Simulation summary

Calculations on Zr2V3Rh in R-3m, no. 166 with r²SCAN yield a bare intraband plasma frequency ħω_p of 2.98 eV, a minimum unscreened plasma energy over polarizations of 2.85 eV, an energy of the lowest plasmon mode of 9.32 eV, a plasmonic quality factor −ε_1/ε_2 at 633 nm of 0.33, a solar absorptance of an opaque sample of 36 % and a VLT (10 nm film) of 18 %.
With r²SCAN, we obtain for Hf5MnRh4 in P4/mmm, no. 123 a bare intraband plasma frequency ħω_p of 5.14 eV, a minimum unscreened plasma energy over polarizations of 3.03 eV, an energy of the lowest plasmon mode of 12.63 eV, a plasmonic quality factor −ε_1/ε_2 at 633 nm of 0.04, a solar absorptance of an opaque sample of 43 % and a VLT (10 nm film) of 32 %.
With r²SCAN, we obtain for DyTiGe in P4/nmm, no. 129 a bare intraband plasma frequency ħω_p of 2.81 eV, a minimum unscreened plasma energy over polarizations of 1.74 eV, an energy of the lowest plasmon mode of 15.71 eV, a solar absorptance of an opaque sample of 53 %, a VLT (10 nm film) of 25 % and a spectral extent of optical hyperbolicity of 0.00 eV.
Calculations on LaCo2Zn in R3m, no. 160 with r²SCAN yield a bare intraband plasma frequency ħω_p of 3.56 eV, a minimum unscreened plasma energy over polarizations of 2.72 eV, an energy of the lowest plasmon mode of 12.28 eV, a plasmonic quality factor −ε_1/ε_2 at 633 nm of 0.03, a solar absorptance of an opaque sample of 43 % and a VLT (10 nm film) of 24 %.
With r²SCAN, we obtain for Ni4CuGe in C2/m, no. 12 a bare intraband plasma frequency ħω_p of 4.99 eV, a minimum unscreened plasma energy over polarizations of 4.58 eV, an energy of the lowest plasmon mode of 18.11 eV, a plasmonic quality factor −ε_1/ε_2 at 633 nm of 0.48, a solar absorptance of an opaque sample of 35 % and a VLT (10 nm film) of 30 %.
With r²SCAN, we obtain for Ni7GaP2 in I4/mmm, no. 139 a bare intraband plasma frequency ħω_p of 4.00 eV, a minimum unscreened plasma energy over polarizations of 3.69 eV, an energy of the lowest plasmon mode of 20.36 eV, a plasmonic quality factor −ε_1/ε_2 at 633 nm of 0.38, a solar absorptance of an opaque sample of 38 % and a VLT (10 nm film) of 26 %.
Calculations on Sr2Cu4Ga3Sn in P-4m2, no. 115 with r²SCAN yield a bare intraband plasma frequency ħω_p of 4.95 eV, a minimum unscreened plasma energy over polarizations of 2.30 eV, an energy of the lowest plasmon mode of 12.66 eV, a plasmonic quality factor −ε_1/ε_2 at 633 nm of 1.0, a solar absorptance of an opaque sample of 31 % and a VLT (10 nm film) of 33 %.
With r²SCAN, we obtain for Ca2LaSn in P4/mmm a bare intraband plasma frequency ħω_p of 2.82 eV, a minimum unscreened plasma energy over polarizations of 2.41 eV, an energy of the lowest plasmon mode of 11.11 eV, a solar absorptance of an opaque sample of 52 %, a VLT (10 nm film) of 29 % and a spectral extent of optical hyperbolicity of 0.00 eV.
With r²SCAN, we obtain for Y3MgPd12 in P4/mmm, no. 123 a bare intraband plasma frequency ħω_p of 4.13 eV, a minimum unscreened plasma energy over polarizations of 3.58 eV, an energy of the lowest plasmon mode of 9.27 eV, a solar absorptance of an opaque sample of 48 %, a VLT (10 nm film) of 21 % and a spectral extent of optical hyperbolicity of 0.00 eV.
With r²SCAN, we obtain for Ti2CuAs3 in P-4m2, no. 115 a bare intraband plasma frequency ħω_p of 4.11 eV, a minimum unscreened plasma energy over polarizations of 2.46 eV, an energy of the lowest plasmon mode of 19.21 eV, a solar absorptance of an opaque sample of 46 %, a VLT (10 nm film) of 24 % and a spectral extent of optical hyperbolicity of 0.00 eV.
With r²SCAN, we obtain for Sr2Au4InGa3 in P-4m2 a bare intraband plasma frequency ħω_p of 5.23 eV, a minimum unscreened plasma energy over polarizations of 3.84 eV, an energy of the lowest plasmon mode of 11.47 eV, a plasmonic quality factor −ε_1/ε_2 at 633 nm of 0.66, a solar absorptance of an opaque sample of 30 % and a VLT (10 nm film) of 27 %.
With r²SCAN, we obtain for Ni2In3 in P-3m1 a bare intraband plasma frequency ħω_p of 5.18 eV, a minimum unscreened plasma energy over polarizations of 4.35 eV, an energy of the lowest plasmon mode of 12.52 eV, a solar absorptance of an opaque sample of 45 %, a VLT (10 nm film) of 25 % and a spectral extent of optical hyperbolicity of 0.00 eV.
Calculations on Ca8Pt3Au2 in Cmmm, no. 65 with r²SCAN yield a bare intraband plasma frequency ħω_p of 2.96 eV, a minimum unscreened plasma energy over polarizations of 2.84 eV, an energy of the lowest plasmon mode of 10.02 eV, a plasmonic quality factor −ε_1/ε_2 at 633 nm of 0.97, a solar absorptance of an opaque sample of 38 % and a VLT (10 nm film) of 46 %.
With r²SCAN, we obtain for TiAl3-type Pd3In in I4/mmm, no. 139 a bare intraband plasma frequency ħω_p of 5.92 eV, a minimum unscreened plasma energy over polarizations of 5.59 eV, a plasmonic quality factor −ε_1/ε_2 at 633 nm of 0.40, a solar absorptance of an opaque sample of 36 %, a VLT (10 nm film) of 25 % and a spectral extent of optical hyperbolicity of 0.00 eV.
With r2SCAN+rVV10, we obtain for 1T'-TaTe2 in C2/m, no. 12 a bare intraband plasma frequency ħω_p of 2.30 eV, a minimum unscreened plasma energy over polarizations of 1.40 eV, an energy of the lowest plasmon mode of 19.52 eV, a solar absorptance of an opaque sample of 56 %, a VLT (10 nm film) of 38 % and a spectral extent of optical hyperbolicity of 0.00 eV. Experimentally, it has a plasma energy of 2.83 eV (in the basal plane, 300 K, ab-plane reflectance).
Calculations on Zr5CuGe3 in P6_3/mcm, no. 193 with r²SCAN yield a bare intraband plasma frequency ħω_p of 3.01 eV, a minimum unscreened plasma energy over polarizations of 2.11 eV, an energy of the lowest plasmon mode of 17.15 eV, a solar absorptance of an opaque sample of 48 %, a VLT (10 nm film) of 26 % and a spectral extent of optical hyperbolicity of 0.00 eV.
Calculations on Sc4Pt3Ge in R-3m, no. 166 with r²SCAN yield a bare intraband plasma frequency ħω_p of 4.95 eV, a minimum unscreened plasma energy over polarizations of 4.30 eV, an energy of the lowest plasmon mode of 12.99 eV, a plasmonic quality factor −ε_1/ε_2 at 633 nm of 0.24, a solar absorptance of an opaque sample of 42 % and a VLT (10 nm film) of 43 %.
Calculations on La2Rh4CuP3 in P-4m2, no. 115 with r²SCAN yield a bare intraband plasma frequency ħω_p of 3.03 eV, a minimum unscreened plasma energy over polarizations of 1.97 eV, an energy of the lowest plasmon mode of 15.04 eV, a solar absorptance of an opaque sample of 48 %, a VLT (10 nm film) of 28 % and a spectral extent of optical hyperbolicity of 0.00 eV.
Calculations on AgI2Br4 in P1, no. 1 with r2SCAN+rVV10 yield a bare intraband plasma frequency ħω_p of 2.00 eV, a minimum unscreened plasma energy over polarizations of 0.36 eV, an energy of the lowest plasmon mode of 4.54 eV, an interband absorption edge of 0.38 eV, a transparency window width above the plasmon energy of 0.06 eV and a solar absorptance of an opaque sample of 65 %.
With r²SCAN, we obtain for Y3ZnAl2 in P-3m1, no. 164 a bare intraband plasma frequency ħω_p of 3.16 eV, a minimum unscreened plasma energy over polarizations of 3.07 eV, an energy of the lowest plasmon mode of 13.28 eV, a solar absorptance of an opaque sample of 44 %, a VLT (10 nm film) of 18 % and a spectral extent of optical hyperbolicity of 0.00 eV.
With r²SCAN, we obtain for Sr2YAu4Ga3 in P-4m2 a bare intraband plasma frequency ħω_p of 3.85 eV, a minimum unscreened plasma energy over polarizations of 2.93 eV, an energy of the lowest plasmon mode of 11.70 eV, a plasmonic quality factor −ε_1/ε_2 at 633 nm of 0.59, a solar absorptance of an opaque sample of 36 % and a VLT (10 nm film) of 28 %.
Calculations on CaLa5Ga3 in P6_3/mcm, no. 193 with r²SCAN yield a bare intraband plasma frequency ħω_p of 2.38 eV, a minimum unscreened plasma energy over polarizations of 2.05 eV, an energy of the lowest plasmon mode of 11.27 eV, a plasmonic quality factor −ε_1/ε_2 at 633 nm of 0.19, a solar absorptance of an opaque sample of 39 % and a VLT (10 nm film) of 20 %.
Calculations on Ca3Zn4Ge4 in Immm, no. 71 with r²SCAN yield a bare intraband plasma frequency ħω_p of 2.42 eV, a minimum unscreened plasma energy over polarizations of 1.33 eV, an energy of the lowest plasmon mode of 14.56 eV, a solar absorptance of an opaque sample of 48 %, a VLT (10 nm film) of 14 % and a spectral extent of optical hyperbolicity of 0.12 eV.
With r2SCAN+rVV10, we obtain for SrC in C2/m, no. 12 a bare intraband plasma frequency ħω_p of 3.01 eV, a minimum unscreened plasma energy over polarizations of 1.24 eV, an energy of the lowest plasmon mode of 2.51 eV, a transparency window width above the plasmon energy of 1.05 eV, a plasmonic quality factor −ε_1/ε_2 at 633 nm of 0.34 and a solar absorptance of an opaque sample of 51 %.